Calculated properties

* Al3As2Sb (space group P3m1): DFT (PBE) shear sound speed (polycrystalline) 3.036 km/s, Debye characteristic temperature from elastic data 340.2 K
* MoSSe (space group P-3m1): SevenNet-l3i5+D3(BJ) (machine-learned potential) volume per atom 18.4 Å³/atom
* β-CdH2O2, -1% uniaxial strain along [0001]: PBE+D3(BJ) (remark: without LO-TO splitting) top zone-centre optical mode 3683 cm-1; vs lab value: unstrained CdH2O2 (P-3m1): highest zone-centre phonon = 3607 cm⁻¹ (powder, infrared absorption)
* Nb4AlC3 (space group P63/mmc): DFT (PBE) N(E) within ~0.4 eV of EF 0.298 states/eV per atom
* antifluorite Be2C: GW (G0W0 from PBE) computed smallest direct gap 5.311 eV
* AlLiY2 (space group Fm-3m, #225): DFT (PBEsol) volume per atom 23.6 Å³/atom
* PW (space group P-6m2, #187), at 2.5 GPa: LDA (VWN) N(E) within ~0.2 eV of EF 0.372 states/eV per atom, average band velocity magnitude at EF 6.945 10⁵ m/s
* FeO8Pb4Ta (space group Cmmm, #65): SevenNet-l3i5 (machine-learned potential) lowest Γ-point phonon frequency excluding acoustic modes (imaginary reported as negative) -125.8 cm-1
* CaMg2Bi2 (space group P-3m1), on the lattice of CaMg2Sb2: r2SCAN meta-GGA computed band-gap energy 1.06 eV
* ordered Sc0.25Ga0.75N (space group P-6m2, #187), at 3 GPa: GFN1-xTB (tight binding) (remark: doubtful: it relaxed to a cell whose proportions differ from the given one's by over 8%) volume per atom 11.4 Å³/atom
* Pb4S5Sb2Te2 (space group R-3m, #166), -0.8% uniaxial strain along [1-100]: r2SCAN+rVV10 unit-cell edge length a 4.163 angstrom, lattice parameter c 71.48 angstrom, density 6.876 g/cm3, average distance from each atom to its closest neighbor 2.951 angstrom, shortest Sb–neighbor distance in the first coordination shell 2.927 angstrom, longest Sb–X distance (X = first-shell neighbor) 2.970 angstrom
* GeS2, isolated sheet, +0.8% biaxial strain in its plane: DFT (PBEsol) elastic strain energy 1.125 meV atom⁻¹, avg. in-plane σ2D (tension > 0) 0.588 N/m
* ordered Ge0.2Si0.8 (space group R-3m, #166), -1.5% biaxial strain in the (0001) plane: DFT (PBE) computed smallest direct gap 1.390 eV
* ordered Ta0.5Nb0.5VSi2 (space group Pmmm, #47): DFT (PBE) N(E) within ~0.2 eV of EF 0.633 states/eV per atom
* AuBr (space group F-43m): PET-OMAD-S (machine-learned potential) volume per atom 28.3 Å³/atom; vs lab value: AuBr (I41/amd): volume = 27.85 Å³/atom (diffraction)
* AlLa2O6Ru (space group P4/mmm, #123), at 3 GPa: rev-vdW-DF2 magnetization M 0.03 Bohr magnetons per atom
* CuGe3Te4 (space group Cmmm), at 8 GPa: DFT (PBE) volume per atom 22.4 Å³/atom
* N2SSn2 (space group P63/mmc, #194): DFT (PBE) lowest Γ-point phonon frequency excluding acoustic modes (imaginary reported as negative) -71.76 cm-1
* Au2CuPt3Sn6 (space group P-3m1, #164): PET-OMat-S (machine-learned potential) volume per atom 21.5 Å³/atom
* Co3PtSi2Ti2 (space group Pm, #6): DFT (PBEsol) N(E) within ~0.2 eV of EF 0.787 states/eV per atom
* CoNiSn2 (space group Pmm2, #25), -1.2% uniaxial strain along [100]: DFT-LDA magnetization M 0.08 Bohr magnetons per atom
* ordered Hf0.5Zr0.25Ti0.25S2 (space group P2/m, #10), +4.5% uniaxial strain along [010]: r2SCAN+rVV10 volume per atom 22.3 Å³/atom
* CuO (space group P42/mmc), +1% biaxial strain in the (001) plane: MACE-MPA-0 (machine-learned potential) volume per atom 11.3 Å³/atom; vs lab value: unstrained CuO (C2/c): volume = 10.13 Å³/atom (diffraction)
* ordered NiGe0.25Si0.75 (space group Pm, #6): DFT-LDA shortest Ni–neighbor distance in the first coordination shell 2.234 angstrom, longest Ni–X distance (X = first-shell neighbor) 2.717 angstrom